Relaxed structures from a DFT study of W on Si's site in Si2ON2 (Cmc21)

They can include metastable forms and reference structures, such as a clean host or a free molecule. Learned potentials proposed many of the starting structures, and made any amorphous part.

A periodic cell (N32O16Si31W, charge -4, atomic moments summing to 1.6 μB), relaxed in r2SCAN with forces of up to 0.28 eV/Å left:
80
Lattice="8.8846 -5.5009 0 -8.8846 -5.5009 0 0 -5.5009 -9.712" pbc="T T T"
Si -1.272 -15.685 -9.708
Si -2.88 -13.005 -9.711
O 4.52 -12.334 -9.674
Si -1.615 -10.205 -9.705
O -4.453 -12.633 -9.524
O -0.027 -9.898 -9.5
W 1.002 -15.22 -9.422
N -2.52 -14.507 -8.992
N -7.012 -11.727 -8.975
N 1.987 -11.705 -9.034
N -2.567 -8.956 -8.967
N 2.497 -8.957 -8.994
N -5.846 -8.906 -8.984
N -1.887 -6.253 -8.973
N -1.973 -11.72 -8.949
O 0.572 -13.672 -8.317
Si 1.32 -12.312 -7.529
Si -1.629 -11.848 -7.266
Si 2.817 -9.179 -7.304
Si -5.928 -9.117 -7.336
Si -2.892 -9.073 -7.272
Si 5.993 -9.135 -7.344
Si 1.57 -6.352 -7.344
Si -1.515 -6.334 -7.326
O 4.424 -9.445 -7.069
O 0.015 -6.696 -6.909
O -0.099 -11.945 -6.788
O -4.4 -9.41 -6.808
N -2.545 -13.119 -6.552
N 1.931 -10.43 -6.604
N 2.484 -7.626 -6.56
N 2.456 -13.161 -6.529
N -6.85 -10.384 -6.542
N 6.906 -10.359 -6.536
N -2.01 -10.332 -6.536
N -2.47 -7.573 -6.539
Si 1.563 -10.253 -4.965
Si -1.587 -10.213 -4.878
Si -2.881 -7.46 -4.875
Si 2.831 -7.498 -4.895
Si 5.987 -7.479 -4.881
Si -6.057 -7.443 -4.896
Si -1.572 -4.718 -4.886
Si 1.608 -4.712 -4.902
O 0.011 -4.407 -4.669
O -0.019 -9.899 -4.645
O 4.416 -7.177 -4.623
O -4.458 -7.138 -4.645
N -1.996 -11.725 -4.138
N 1.93 -11.721 -4.119
N -6.406 -8.957 -4.11
N -2.498 -8.962 -4.105
N 2.454 -8.987 -4.144
N 6.398 -8.98 -4.116
N -1.961 -6.216 -4.102
N 1.953 -6.217 -4.122
Si 7.287 -6.37 -2.457
Si -2.866 -9.149 -2.419
Si 2.783 -9.148 -2.437
Si -1.578 -6.376 -2.43
Si -7.354 -6.283 -2.421
Si 1.603 -6.349 -2.441
Si -2.908 -3.633 -2.446
Si 2.836 -3.557 -2.435
O -0.035 -12.259 -2.302
O 4.404 -9.46 -2.271
O -4.467 -9.378 -2.218
O 0.008 -6.647 -2.223
N -2.009 -10.413 -1.692
N 1.802 -10.292 -1.725
N 6.407 -7.652 -1.703
N -6.421 -7.561 -1.689
N -2.479 -7.623 -1.68
N 2.546 -7.577 -1.73
N -1.989 -4.876 -1.67
N 1.927 -4.821 -1.699
Si 2.993 -7.43 -0.044
Si 1.582 -4.707 -0.002
Si -2.854 -1.899 -0.034
Si 2.811 -1.888 0

A periodic cell (N32O16Si31W, charge -4), relaxed in r2SCAN with forces of up to 0.37 eV/Å left:
80
Lattice="8.8846 -5.5009 0 -8.8846 -5.5009 0 0 -5.5009 -9.712" pbc="T T T"
Si -2.873 -13.001 -9.707
O 4.534 -12.313 -9.677
Si -1.616 -10.199 -9.706
Si 7.587 -10.188 -9.665
O -4.444 -12.667 -9.501
O -0.026 -9.913 -9.499
W 1.095 -15.274 -9.261
N -6.983 -11.741 -9.07
N -2.487 -14.499 -8.979
N -1.989 -11.709 -8.951
N 2.007 -11.703 -9.032
N 2.482 -8.966 -9.011
N -5.814 -8.9 -9.016
N -2.554 -8.942 -8.969
N -1.876 -6.243 -8.968
O 0.618 -13.695 -8.413
Si 1.376 -12.199 -7.485
Si 1.453 -6.12 -7.452
Si -5.995 -9.173 -7.358
Si -1.649 -11.839 -7.267
Si -2.913 -9.064 -7.276
Si 2.77 -9.133 -7.308
Si 5.962 -9.123 -7.33
Si -1.53 -6.329 -7.304
O 4.391 -9.43 -7.102
O -4.42 -9.38 -6.857
O -0.012 -6.696 -6.888
O -0.114 -11.985 -6.843
N 1.919 -10.461 -6.625
N 2.405 -7.606 -6.602
N 2.416 -13.192 -6.535
N -2.565 -13.107 -6.548
N -2.022 -10.325 -6.535
N 6.874 -10.35 -6.528
N -2.483 -7.567 -6.538
N -6.68 -10.467 -6.395
Si 1.567 -10.263 -4.964
Si 2.784 -7.49 -4.951
Si -1.593 -10.209 -4.879
Si -6.066 -7.475 -4.904
Si -2.888 -7.456 -4.874
Si 5.956 -7.463 -4.875
Si 1.63 -4.75 -4.85
Si -1.568 -4.704 -4.885
O -0.02 -9.919 -4.66
O -4.467 -7.151 -4.656
O 0.019 -4.409 -4.69
O 4.383 -7.174 -4.64
N 2.453 -8.995 -4.159
N -2.008 -11.714 -4.123
N 1.929 -11.738 -4.129
N -6.398 -8.972 -4.089
N -2.489 -8.954 -4.095
N 6.402 -8.962 -4.116
N 1.909 -6.261 -4.085
N -1.969 -6.206 -4.098
Si 7.315 -6.361 -2.452
Si -2.852 -9.151 -2.411
Si 2.781 -9.154 -2.445
Si -1.586 -6.367 -2.426
Si 1.585 -6.375 -2.421
Si -7.315 -6.288 -2.42
Si -2.904 -3.616 -2.449
Si 2.858 -3.588 -2.434
O -0.009 -12.248 -2.278
O 4.41 -9.435 -2.279
O -4.444 -9.431 -2.203
O -0.012 -6.658 -2.174
N -1.95 -10.389 -1.668
N 1.835 -10.308 -1.703
N -6.379 -7.582 -1.715
N -2.49 -7.619 -1.675
N 2.541 -7.589 -1.723
N 6.424 -7.635 -1.698
N -1.991 -4.864 -1.671
N 1.925 -4.837 -1.701
Si 3.011 -7.423 -0.057
Si 1.581 -4.716 -0.013
Si -2.846 -1.894 -0.033
Si 2.835 -1.928 -0.028

A periodic cell (N32O16Si31W, charge -4, atomic moments summing to 3.1 μB), relaxed in r2SCAN with forces of up to 0.39 eV/Å left:
80
Lattice="8.8846 -5.5009 0 -8.8846 -5.5009 0 0 -5.5009 -9.712" pbc="T T T"
Si 1.576 -10.258 -9.674
Si -1.604 -10.183 -9.707
Si 2.799 -7.433 -9.697
W 1.006 -15.248 -9.574
O 4.48 -12.367 -9.622
O -4.467 -12.638 -9.535
O -0.022 -9.883 -9.484
N -2.529 -14.486 -9.006
N 1.876 -11.806 -9.026
N -1.989 -11.697 -8.958
N 6.973 -11.705 -8.974
N -5.91 -8.964 -9.005
N 2.527 -9.013 -8.983
N -2.553 -8.929 -8.971
N 1.878 -6.275 -8.955
O 0.531 -13.924 -8.055
Si 1.222 -12.526 -7.555
Si -1.634 -11.813 -7.275
Si 2.832 -9.177 -7.278
Si -5.96 -9.128 -7.339
Si -2.897 -9.053 -7.278
Si 6.005 -9.105 -7.345
Si 1.603 -6.36 -7.333
Si -1.528 -6.319 -7.323
O 4.449 -9.421 -7.06
O -4.407 -9.392 -6.854
O 0.016 -6.645 -6.946
O -0.094 -11.883 -6.841
N -2.534 -13.091 -6.558
N 1.964 -10.391 -6.568
N 2.482 -13.154 -6.533
N -6.821 -10.402 -6.522
N -2.013 -10.305 -6.534
N 6.93 -10.328 -6.548
N -2.473 -7.551 -6.543
N 2.506 -7.617 -6.547
Si 1.584 -10.245 -4.963
Si -1.57 -10.189 -4.88
Si 2.846 -7.494 -4.887
Si 5.997 -7.456 -4.886
Si -6.052 -7.443 -4.902
Si -2.881 -7.437 -4.878
Si -1.552 -4.694 -4.892
Si 1.624 -4.715 -4.896
O 0.027 -4.4 -4.663
O -0.005 -9.886 -4.632
O 4.43 -7.161 -4.614
O -4.454 -7.13 -4.631
N -1.988 -11.7 -4.141
N 1.921 -11.736 -4.126
N -6.398 -8.959 -4.101
N 2.477 -8.981 -4.137
N 6.422 -8.952 -4.119
N -2.491 -8.939 -4.113
N -1.956 -6.192 -4.111
N 1.959 -6.219 -4.114
Si 2.817 -9.151 -2.455
Si 7.286 -6.352 -2.464
Si -2.888 -3.613 -2.45
Si -2.883 -9.116 -2.44
Si -1.565 -6.356 -2.438
Si 1.614 -6.364 -2.436
Si -7.342 -6.304 -2.434
Si 2.823 -3.576 -2.422
O -0.039 -12.235 -2.294
O 4.434 -9.469 -2.274
O -4.471 -9.372 -2.217
O 0.014 -6.653 -2.235
N 1.847 -10.314 -1.766
N -2.031 -10.387 -1.706
N -6.443 -7.587 -1.677
N -2.489 -7.597 -1.691
N 2.589 -7.581 -1.748
N 6.392 -7.618 -1.697
N -1.96 -4.85 -1.677
N 1.938 -4.85 -1.668
Si -1.355 -10.152 -0.048
Si -2.894 -7.477 -0.01
Si 2.946 -7.473 -0.042
Si -2.876 -1.877 -0.025

A periodic cell (N64O32Si63W, charge -4, atomic moments summing to 1.6 μB), relaxed in r2SCAN with forces of up to 0.14 eV/Å left:
160
Lattice="-8.8846 0 9.712 8.8846 0 9.712 -8.8846 11.0019 0" pbc="T T T"
Si -2.848 3.534 0.012
N -6.354 7.573 0.736
Si -2.865 1.91 2.387
Si -6.046 7.474 2.415
Si -7.363 10.221 2.361
Si -1.62 4.702 2.452
O -4.472 7.162 2.673
O -8.9 9.826 2.793
N -1.981 0.675 3.191
N 2.041 0.655 3.184
N -2.518 3.425 3.179
N -6.935 6.2 3.184
N -6.435 8.946 3.185
Si -1.565 0.827 4.836
Si 1.604 0.843 4.818
Si -1.566 6.34 4.845
Si -11.75 9.088 4.842
Si -6.04 9.094 4.834
Si -5.998 3.58 4.876
Si -2.861 3.573 4.851
Si -7.304 6.335 4.86
O 0.013 1.147 5.057
O -4.425 3.927 5.111
O -8.883 6.644 5.104
O -4.456 9.392 5.084
N -6.355 2.077 5.605
N -2.486 2.067 5.611
N 2.482 2.094 5.614
N -6.925 4.833 5.616
N -1.936 4.821 5.604
N -6.405 7.588 5.619
N -2.505 7.575 5.609
N -10.822 10.325 5.617
N -6.931 10.341 5.621
Si -6.062 1.893 7.333
Si -2.886 1.921 7.279
Si 2.863 1.953 7.271
Si -7.278 4.678 7.309
Si -1.555 4.675 7.27
Si 1.59 4.705 7.263
Si -11.757 7.426 7.285
Si -6.031 7.435 7.293
Si -2.877 7.426 7.281
Si -10.457 10.182 7.287
Si -7.302 10.199 7.284
Si -1.584 10.176 7.282
O -4.447 1.593 7.51
O 4.431 1.636 7.515
O -8.869 4.367 7.503
O 0.017 4.378 7.534
O -4.454 7.092 7.506
O -8.88 9.876 7.534
N -7.075 0.738 7.984
N -1.955 0.683 8.045
N 1.94 0.708 8.044
N -2.442 3.413 8.031
N -6.306 3.467 8.016
N 2.492 3.454 8.042
N -10.832 6.183 8.044
N -1.947 6.177 8.033
N 1.966 6.198 8.037
N -11.367 8.933 8.044
N -2.523 8.924 8.029
N -6.39 8.953 8.042
N -6.951 6.206 8.053
Si -1.593 0.848 9.717
Si 1.569 0.846 9.717
Si 7.596 0.834 9.722
Si -5.861 3.602 9.702
Si -2.827 3.629 9.698
Si 2.879 3.596 9.709
Si -10.456 6.324 9.724
Si -1.545 6.345 9.702
Si 1.601 6.354 9.703
Si -11.769 9.091 9.713
Si -6.027 9.074 9.724
Si -2.872 9.094 9.71
Si -14.945 9.15 9.71
O -4.327 4.203 9.816
Si -7.296 6.303 9.76
O 4.45 3.921 9.94
O 0.025 6.695 9.928
O -13.332 9.409 9.937
O -4.457 9.384 9.942
O -0.013 1.173 9.952
W -7.884 1.253 10.006
O -8.886 6.639 9.959
N 6.36 2.032 10.445
N -6.909 4.793 10.421
N -2.489 7.56 10.45
N -5.862 2.121 10.465
N -2.52 2.099 10.475
N 2.489 2.091 10.474
N -10.843 4.823 10.48
N -1.83 4.815 10.46
N 1.944 4.832 10.468
N -11.383 7.581 10.469
N -6.397 7.583 10.473
N -15.899 10.287 10.45
N -10.833 10.336 10.471
N -6.941 10.342 10.466
N -1.978 10.304 10.463
O -8.395 2.782 11.125
Si -7.626 4.06 11.838
Si -5.874 1.89 12.114
Si -1.533 4.693 12.144
Si 1.601 4.691 12.147
Si -2.858 7.447 12.126
Si -11.787 7.455 12.14
Si -10.429 10.185 12.141
Si -1.548 10.2 12.101
Si -2.83 1.937 12.17
Si 2.87 1.934 12.151
Si -6.027 7.386 12.166
Si -7.287 10.18 12.151
O -4.417 7.127 12.346
O 4.434 1.594 12.391
O 0.033 4.355 12.429
O -8.864 9.814 12.361
O -4.336 1.564 12.617
O -8.952 4.649 12.597
N -1.846 0.711 12.883
N 1.914 0.71 12.896
N -6.429 3.357 12.889
N -2.463 3.459 12.898
N 2.529 3.455 12.899
N -10.943 6.199 12.918
N -6.899 6.195 12.885
N -1.923 6.199 12.89
N -2.484 8.945 12.893
N -11.385 8.963 12.889
N -6.326 8.975 12.88
Si -6.056 3.605 14.516
Si -7.304 6.328 14.473
Si -1.555 0.839 14.582
Si 1.587 0.834 14.598
Si -2.889 3.583 14.568
Si -1.574 6.334 14.569
Si -11.762 9.087 14.565
Si -6.019 9.081 14.569
O 0.01 1.176 14.844
O -4.462 3.91 14.774
O -8.889 6.671 14.803
O -4.433 9.402 14.834
N -2.502 2.077 15.32
N -6.948 4.835 15.315
N -1.957 4.827 15.326
N -6.403 7.58 15.322
N -2.485 7.579 15.326
N -10.841 10.325 15.301
N -6.947 10.318 15.311
Si -2.855 1.895 17.015
Si -1.565 4.667 17.001
Si -6.031 7.469 16.983
Si -7.35 10.235 17.025
O -4.446 7.125 17.229
O -8.912 9.755 17.151
N -1.99 0.639 17.736
N -2.488 3.429 17.75
N -6.39 8.966 17.739

A periodic cell (N32O16Si31W, charge -4, net moment 2 μB), relaxed in HSE06 with forces of up to 0.31 eV/Å left:
80
Lattice="8.8846 -5.5009 0 -8.8846 -5.5009 0 0 -5.5009 -9.712" pbc="T T T"
Si -1.279 -15.686 -9.709
O 4.521 -12.35 -9.675
Si -1.615 -10.207 -9.705
Si 1.58 -10.209 -9.709
Si 2.809 -7.395 -9.709
O -4.455 -12.643 -9.53
O -0.029 -9.905 -9.504
W 1.015 -15.228 -9.413
N -2.519 -14.504 -8.99
N 6.991 -11.751 -8.973
N -7.006 -11.729 -8.97
N -1.982 -11.718 -8.95
N 1.986 -11.707 -9.033
N -2.561 -8.956 -8.966
N 2.491 -8.958 -8.986
N -5.859 -8.906 -8.98
O 0.578 -13.68 -8.322
Si 1.315 -12.338 -7.544
Si -1.63 -11.848 -7.27
Si 2.816 -9.176 -7.296
Si -5.931 -9.117 -7.332
Si -2.889 -9.072 -7.272
Si 5.992 -9.132 -7.343
Si 1.572 -6.35 -7.342
Si -1.514 -6.332 -7.328
O 4.425 -9.434 -7.072
O 0.014 -6.69 -6.917
O -0.097 -11.943 -6.811
O -4.399 -9.4 -6.82
N -2.54 -13.119 -6.55
N 1.939 -10.426 -6.596
N 2.481 -7.624 -6.555
N 2.449 -13.164 -6.526
N -6.845 -10.385 -6.536
N 6.903 -10.359 -6.535
N -2.013 -10.336 -6.535
N -2.463 -7.574 -6.539
Si 1.567 -10.25 -4.964
Si -1.585 -10.213 -4.879
Si -2.881 -7.461 -4.878
Si 2.831 -7.495 -4.893
Si 5.988 -7.478 -4.881
Si -6.058 -7.442 -4.895
Si -1.573 -4.718 -4.886
Si 1.607 -4.711 -4.899
O -0.018 -9.905 -4.652
O -4.457 -7.146 -4.654
O 0.009 -4.416 -4.673
O 4.418 -7.181 -4.628
N -1.998 -11.722 -4.136
N 1.936 -11.717 -4.116
N -6.413 -8.953 -4.106
N -2.493 -8.96 -4.104
N 2.451 -8.98 -4.14
N 6.403 -8.976 -4.115
N -1.968 -6.213 -4.101
N 1.958 -6.212 -4.117
Si 7.289 -6.367 -2.456
Si -2.867 -9.149 -2.421
Si 2.784 -9.146 -2.437
Si -1.579 -6.376 -2.43
Si -7.351 -6.278 -2.419
Si 1.602 -6.348 -2.438
Si -2.905 -3.631 -2.446
Si 2.834 -3.557 -2.433
O -0.033 -12.246 -2.304
O 4.407 -9.448 -2.275
O -4.467 -9.372 -2.225
O 0.006 -6.64 -2.229
N -2.015 -10.414 -1.691
N 1.807 -10.29 -1.722
N 6.416 -7.653 -1.7
N -6.426 -7.563 -1.686
N -2.474 -7.627 -1.679
N 2.542 -7.578 -1.726
N -1.993 -4.878 -1.669
N 1.93 -4.823 -1.693
Si -2.882 -7.505 0
Si 2.991 -7.432 -0.042
Si -2.852 -1.901 -0.033

A periodic cell (N32O16Si31W, charge -4, net moment 4 μB), relaxed in HSE06 with forces of up to 0.21 eV/Å left:
80
Lattice="8.8846 -5.5009 0 -8.8846 -5.5009 0 0 -5.5009 -9.712" pbc="T T T"
Si 1.575 -10.262 -9.665
Si -1.602 -10.187 -9.709
Si 2.8 -7.439 -9.696
W 1.008 -15.265 -9.578
O 4.484 -12.384 -9.618
O -4.466 -12.646 -9.543
O -0.023 -9.892 -9.485
N -2.525 -14.48 -9.002
N 1.873 -11.815 -9.025
N -1.996 -11.695 -8.958
N 6.962 -11.705 -8.969
N -5.933 -8.958 -8.996
N 2.521 -9.013 -8.976
N -2.542 -8.93 -8.97
N 1.892 -6.275 -8.948
O 0.498 -13.943 -8.067
Si 1.204 -12.569 -7.582
Si -1.63 -11.813 -7.278
Si 2.838 -9.165 -7.269
Si -5.952 -9.132 -7.332
Si -2.887 -9.053 -7.28
Si 6.009 -9.103 -7.343
Si 1.605 -6.356 -7.328
Si -1.525 -6.318 -7.322
O 4.455 -9.404 -7.062
O 0.017 -6.641 -6.952
O -0.085 -11.879 -6.868
O -4.4 -9.385 -6.865
N -2.52 -13.091 -6.554
N 2.455 -13.166 -6.535
N -6.815 -10.401 -6.516
N 1.983 -10.366 -6.548
N -2.013 -10.309 -6.532
N 6.925 -10.332 -6.545
N -2.463 -7.555 -6.541
N 2.509 -7.606 -6.541
Si 1.588 -10.234 -4.956
Si -1.566 -10.189 -4.879
Si 2.851 -7.486 -4.882
Si 6.001 -7.456 -4.885
Si -6.063 -7.441 -4.906
Si -2.887 -7.439 -4.881
Si -1.555 -4.698 -4.891
Si 1.621 -4.714 -4.893
O -4.461 -7.139 -4.657
O 0.024 -4.414 -4.666
O -0.006 -9.887 -4.633
O 4.437 -7.162 -4.617
N -1.989 -11.699 -4.14
N 1.928 -11.728 -4.123
N -6.413 -8.951 -4.097
N 2.473 -8.968 -4.127
N 6.429 -8.95 -4.117
N -2.49 -8.938 -4.114
N -1.97 -6.191 -4.109
N 1.971 -6.209 -4.106
Si 2.822 -9.143 -2.453
Si 7.287 -6.351 -2.464
Si -2.885 -3.612 -2.45
Si -2.888 -9.114 -2.442
Si -1.565 -6.358 -2.439
Si 1.614 -6.361 -2.432
Si -7.341 -6.301 -2.434
Si 2.818 -3.574 -2.421
O -0.039 -12.222 -2.296
O 4.438 -9.458 -2.273
O -4.475 -9.363 -2.228
O 0.014 -6.647 -2.245
N 1.862 -10.315 -1.766
N -2.047 -10.391 -1.71
N -6.452 -7.589 -1.674
N -2.483 -7.601 -1.691
N 2.587 -7.577 -1.743
N 6.402 -7.622 -1.695
N -1.963 -4.854 -1.677
N 1.943 -4.851 -1.659
Si -1.372 -10.156 -0.053
Si -2.895 -7.477 -0.013
Si 2.95 -7.473 -0.041
Si -2.872 -1.882 -0.025

A periodic cell (N32O16Si31W, charge -4, net moment 2 μB), relaxed in HSE06:
80
Lattice="8.8846 -5.5009 0 -8.8846 -5.5009 0 0 -5.5009 -9.712" pbc="T T T"
O 4.51 -12.358 -9.654
Si 1.576 -10.222 -9.681
Si 2.813 -7.417 -9.709
O -4.453 -12.657 -9.536
O -0.031 -9.898 -9.497
W 1.01 -15.296 -9.44
N -2.489 -14.498 -8.998
N 1.933 -11.754 -9.031
N 6.976 -11.752 -8.973
N -1.991 -11.709 -8.956
N -2.564 -8.955 -8.97
N 2.506 -8.975 -8.975
N -5.904 -8.907 -8.965
N 1.886 -6.248 -8.97
O 0.475 -13.781 -8.317
Si 1.238 -12.495 -7.619
Si -1.628 -11.825 -7.278
Si -5.926 -9.129 -7.319
Si -2.88 -9.063 -7.273
Si 2.847 -9.147 -7.274
Si 6.026 -9.121 -7.349
Si 1.58 -6.353 -7.338
Si -1.503 -6.329 -7.333
O 4.462 -9.394 -7.081
O -0.073 -11.886 -6.885
O 0.023 -6.702 -6.92
O -4.393 -9.389 -6.821
N 2.4 -13.182 -6.536
N -2.5 -13.111 -6.548
N -6.851 -10.383 -6.535
N 6.924 -10.354 -6.539
N -2.011 -10.326 -6.529
N 1.995 -10.345 -6.538
N -2.458 -7.567 -6.543
N 2.52 -7.585 -6.549
Si -1.576 -10.2 -4.872
Si 1.582 -10.219 -4.949
Si -2.895 -7.455 -4.887
Si 2.848 -7.481 -4.881
Si 6.003 -7.47 -4.883
Si -6.085 -7.43 -4.908
Si -1.572 -4.717 -4.886
Si 1.607 -4.71 -4.895
O -4.476 -7.147 -4.695
O 0.009 -4.425 -4.665
O -0.015 -9.892 -4.636
O 4.437 -7.171 -4.622
N -1.987 -11.715 -4.138
N 1.931 -11.707 -4.111
N -2.501 -8.951 -4.109
N 2.45 -8.951 -4.108
N 6.41 -8.971 -4.117
N -6.426 -8.944 -4.105
N -1.984 -6.208 -4.103
N 1.975 -6.199 -4.104
Si 7.287 -6.363 -2.458
Si -2.874 -9.144 -2.426
Si 2.79 -9.143 -2.424
Si -1.58 -6.373 -2.437
Si -7.353 -6.287 -2.42
Si 1.603 -6.347 -2.431
Si -2.904 -3.628 -2.45
Si 2.827 -3.561 -2.431
O -0.037 -12.246 -2.3
O 4.412 -9.449 -2.261
O -4.473 -9.368 -2.232
O 0.006 -6.644 -2.238
N -2.027 -10.412 -1.694
N 1.825 -10.305 -1.719
N -6.436 -7.573 -1.682
N -2.475 -7.623 -1.684
N 2.535 -7.581 -1.711
N 6.407 -7.646 -1.702
N -1.985 -4.872 -1.676
N 1.937 -4.831 -1.672
Si -1.283 -10.204 -0.01
Si -2.879 -7.505 -0.006
Si 2.987 -7.439 -0.038
Si -1.614 -4.7 0
Si -2.86 -1.903 -0.034

A periodic cell (N32O16Si31W, charge -4, net moment 2 μB), relaxed in DD-RSH-CAM with forces of up to 0.30 eV/Å left:
80
Lattice="8.8846 -5.5009 0 -8.8846 -5.5009 0 0 -5.5009 -9.712" pbc="T T T"
O 4.517 -12.425 -9.689
Si -1.614 -10.212 -9.709
Si 1.578 -10.242 -9.673
Si 2.804 -7.435 -9.706
O -4.463 -12.708 -9.565
W 1 -15.306 -9.464
O -0.031 -9.969 -9.52
N -2.481 -14.486 -8.984
N 1.947 -11.766 -9.018
N 6.948 -11.735 -8.955
N 2.479 -8.981 -8.962
N -5.934 -8.902 -8.951
N -2.523 -8.947 -8.956
N 1.901 -6.262 -8.957
N -2.031 -11.701 -8.946
O 0.459 -13.806 -8.326
Si 1.223 -12.543 -7.646
Si -1.628 -11.821 -7.279
Si -5.921 -9.125 -7.312
Si -2.865 -9.06 -7.268
Si 2.845 -9.124 -7.264
Si 6.021 -9.106 -7.341
Si -1.512 -6.32 -7.323
Si 1.585 -6.344 -7.332
O 4.459 -9.334 -7.101
O -0.07 -11.886 -6.95
O -4.382 -9.351 -6.856
O 0.02 -6.639 -6.946
N 2.376 -13.192 -6.532
N -2.48 -13.108 -6.535
N -6.832 -10.383 -6.526
N 6.896 -10.353 -6.53
N -2.013 -10.331 -6.52
N 2.019 -10.307 -6.506
N -2.432 -7.574 -6.53
N 2.502 -7.574 -6.533
Si -1.571 -10.208 -4.867
Si 1.59 -10.218 -4.934
Si -2.896 -7.464 -4.883
Si 2.85 -7.481 -4.873
Si 6.005 -7.473 -4.878
Si -6.089 -7.441 -4.913
Si -1.576 -4.721 -4.884
Si 1.604 -4.717 -4.893
O -4.478 -7.204 -4.723
O 0.005 -4.475 -4.691
O -0.012 -9.942 -4.645
O 4.44 -7.212 -4.642
N -2.007 -11.709 -4.127
N 1.956 -11.709 -4.11
N 6.433 -8.963 -4.105
N -6.451 -8.944 -4.098
N -2.478 -8.95 -4.101
N 2.436 -8.939 -4.093
N -2.011 -6.203 -4.096
N 1.994 -6.194 -4.091
Si 7.293 -6.349 -2.456
Si -2.88 -9.133 -2.427
Si 2.803 -9.132 -2.424
Si -1.584 -6.365 -2.435
Si -7.339 -6.285 -2.427
Si 1.601 -6.345 -2.425
Si -2.888 -3.61 -2.442
Si 2.821 -3.562 -2.431
O -0.031 -12.172 -2.326
O 4.427 -9.367 -2.274
O -4.476 -9.319 -2.263
O 0 -6.593 -2.263
N -2.061 -10.412 -1.689
N 1.882 -10.322 -1.726
N -6.466 -7.589 -1.673
N -2.46 -7.623 -1.676
N 2.505 -7.589 -1.694
N 6.457 -7.647 -1.686
N -2.006 -4.875 -1.667
N 1.962 -4.842 -1.659
Si -2.889 -7.506 -0.005
Si 2.988 -7.449 -0.033
Si 7.576 -4.699 -0.014
Si -2.844 -1.907 -0.029

A periodic cell (N32O16Si31W, charge -4, net moment 4 μB), relaxed in DD-RSH-CAM with forces of up to 0.21 eV/Å left:
80
Lattice="8.8846 -5.5009 0 -8.8846 -5.5009 0 0 -5.5009 -9.712" pbc="T T T"
Si 1.576 -10.279 -9.653
Si 2.791 -7.457 -9.692
W 0.992 -15.263 -9.6
O -4.476 -12.708 -9.583
O 4.503 -12.445 -9.642
O -0.025 -9.96 -9.513
N -2.521 -14.471 -8.99
N 1.887 -11.83 -9.015
N -2.037 -11.692 -8.952
N 6.938 -11.7 -8.954
N 2.492 -9.018 -8.956
N -5.973 -8.932 -8.969
N -2.505 -8.931 -8.96
N 1.931 -6.286 -8.922
O 0.456 -13.958 -8.071
Si 1.179 -12.622 -7.617
Si -1.631 -11.811 -7.284
Si -5.937 -9.129 -7.316
Si -2.863 -9.053 -7.276
Si 2.841 -9.138 -7.254
Si 6.014 -9.091 -7.335
Si -1.527 -6.311 -7.314
Si 1.613 -6.347 -7.318
O 4.459 -9.323 -7.087
O -0.074 -11.848 -6.967
O 0.019 -6.579 -6.983
O -4.382 -9.334 -6.896
N 2.412 -13.183 -6.531
N -2.48 -13.097 -6.538
N -6.798 -10.397 -6.508
N -2.022 -10.323 -6.519
N 2.03 -10.326 -6.5
N 6.893 -10.34 -6.533
N -2.427 -7.568 -6.529
N 2.489 -7.593 -6.518
Si -1.566 -10.199 -4.872
Si 1.598 -10.226 -4.935
Si 2.854 -7.484 -4.87
Si 6.01 -7.465 -4.88
Si -6.076 -7.446 -4.912
Si -2.888 -7.45 -4.882
Si -1.562 -4.709 -4.888
Si 1.618 -4.718 -4.89
O -4.466 -7.2 -4.708
O 0.018 -4.476 -4.694
O -0.007 -9.941 -4.649
O 4.445 -7.215 -4.645
N -2.008 -11.697 -4.128
N 1.957 -11.721 -4.114
N -6.449 -8.944 -4.088
N -2.471 -8.938 -4.108
N 2.449 -8.945 -4.102
N 6.455 -8.948 -4.106
N -2 -6.191 -4.099
N 2.003 -6.195 -4.091
Si 7.288 -6.341 -2.461
Si -2.896 -9.108 -2.446
Si 2.832 -9.128 -2.446
Si -1.57 -6.357 -2.439
Si 1.615 -6.353 -2.426
Si -7.331 -6.295 -2.433
Si -2.871 -3.602 -2.446
Si 2.808 -3.57 -2.42
O -0.036 -12.145 -2.32
O 4.45 -9.382 -2.289
O -4.482 -9.306 -2.266
O 0.011 -6.594 -2.276
N 1.915 -10.327 -1.767
N -2.09 -10.399 -1.702
N -6.488 -7.603 -1.662
N -2.464 -7.609 -1.684
N 2.559 -7.579 -1.723
N 6.447 -7.629 -1.682
N -1.986 -4.863 -1.67
N 1.968 -4.859 -1.642
Si 7.472 -4.662 -0.054
Si -2.905 -7.484 -0.016
Si 2.963 -7.47 -0.038
Si -1.603 -4.703 0.001
Si -2.851 -1.897 -0.022
